CdC4O4·2H2O (P21/c): theory against experiment

### Volume
| source | value | notes |
|---|---|---|
| r2SCAN+rVV10 | 9.77 Å³/atom | calculated |
| expt. | 10.07 Å³/atom | 291 K, diffraction |